When monoclinic Ni2Ge3O8 (space group No. 12) is calculated with r2SCAN+rVV10, the maximum local spin moment is 1.673 μB. Experimentally, Cu2MnGeS4 (Pmn21) has an ordered moment of 4.3 μB (for Mn, neutron diffraction). When wurtzite-stannite Cu2MnGeS4 is calculated with r2SCAN+rVV10, the maximum local spin moment is 4.304 μB.